Calculated properties

In the lab, bulk CaF2 (Fm-3m) shows a smallest direct gap of 12.1 eV (far-UV reflectance). HSE06 gives the (311) surface of CaF2 in Fm-3m (6.5 Å film) a theoretical minimum direct band gap of 8.129 eV.

HSE06 gives the (100) surface of Rb2NbO3F in I4mm (10.0 Å film) a theoretical minimum direct band gap of 2.691 eV.

WC predicts that the (101) Ba3Lu2O6 surface in I4/mmm (8.4 Å film) has a theoretical minimum direct band gap of 3.031 eV.

HISS+SOC gives the (001) BeTlBr3 surface in C2/m (16.3 Å film) a theoretical minimum direct band gap of 4.785 eV.

LDA gives lithium sulfide in P63/mmc a theoretical minimum direct band gap of 3.450 eV.

HLE17 predicts that SrHN in I4mm has a theoretical minimum direct band gap of 2.770 eV.

When GaN (P63mc) is measured, the band gap is 3.3 eV (0 K, direct). GW (G₀W₀@r2SCAN) predicts that rock-salt gallium nitride has a theoretical minimum direct band gap of 4.016 eV.

HSE06 gives TlHfS2F in P21/m a theoretical minimum direct band gap of 2.225 eV.

sX-LDA gives a sheet of AuI in C2/m (1 layer) a theoretical minimum direct band gap of 2.868 eV.

HSE06 gives CdHg2ZnS4 in P3m1 a theoretical minimum direct band gap of 1.126 eV.

r²SCAN gives a two-dimensional structure of Na2HfI6 in R-3 (3 layers) a theoretical minimum direct band gap of 2.798 eV.

HSE06 predicts that the (001) gallium vanadate surface in C2/m (18.6 Å film) has a theoretical minimum direct band gap of 3.775 eV.